DFT results

Within HISS, Fe at the Co position in ScRh$_2$CoC in P4/mmm, #123 (1/6 substitution) is found to have an electronic density of states near the Fermi level (within about 0.4 eV) of 0.267 states/eV per atom, a DOS spin polarization near E$_F$ of -48.89 %, a total magnetic moment per cell of 4.733 μ_B and a largest on-site spin moment of 2.462 μ_B.

USSe in Pnma, #62 was studied in mBEEF, where its electronic density of states near the Fermi level (within about 0.4 eV) equals 0.886 states/eV per atom, its DOS spin polarization near E$_F$ equals 97.90 % and its largest on-site spin moment equals 2.077 μ_B.

A neutral vacant Th site in Rb$_2$ThPbS$_4$ in P2/m, #10 (relative to the pure elements, supercell of 32 atoms) was studied in DFT-HSE06 (remark: doubtful: it includes the strain energy of another functional's geometry), where its formation energy E$_f$ equals 10.2 eV.

Within DFT-r2SCAN, MoSi2-type Ti2Pd in I4/mmm is found to have a length of lattice vector a of 3.101 Å, a lattice constant c of 9.937 Å, a theoretical density of 7.024 g/cm³, a mean NN distance of 2.733 Å and a shortest interatomic distance of 2.733 Å. As measured, Ti2Pd (I4/mmm) has a = 3.09, c = 10.054 Å (X-ray powder diffraction).

Within DFT-HSE06, a neutral vacant Na site in Na$_2$PbGeSe$_4$ in Cm, #8 (supercell of 32 atoms) (remark: doubtful: a missing or small moment may come from starting with too little spin, or none) is found to have a calculated max. energy gap near E$_F$ of 2.270 eV and a calculated ε(lowest unoccupied) − ε(highest occupied) of 0.000 eV.

a HfCoNiGa(110) slab in F-43m, #216 (6.3 Å thick) was studied in DFT-PBEsol, where its net magnetic moment μ equals 0.0 μB/atom.

The (100) surface of Sr2IrNiO6 in I4/m (5.5 Å film) was studied in DFT-r2SCAN, where its E$_{vac}$ − E$_{CBM}$ equals 4.9 eV.

Within DFT-PBEsol, a Ti$_2$InS(11-20) slab in R3m, #160 (5.0 Å thick) is found to have a work function Φ of 3.8 eV.

an YScN$_2$(001) slab in I4$_1$/amd, #141 (9.3 Å thick) was studied in DFT-PBEsol, where its E$_{vac}$ − E$_{CBM}$ equals 3.2 eV.

Within DFT-PBEsol, Ge substituting for Ga in La2Cu2Ga in P4/mbm (1 in 6) is found to have an electronic density of states near the Fermi level (within about 0.4 eV) of 0.723 states/eV per atom.

Within DFT-HSE06, a Ti$_4$Ru$_5$Ge(110) slab in P4/mmm, #123 (8.6 Å thick) is found to have a work function Φ of 4.6 eV.

RbScO$_2$ in I-42d, #122 was studied in HISS, where its electron band mass equals 0.45 m0.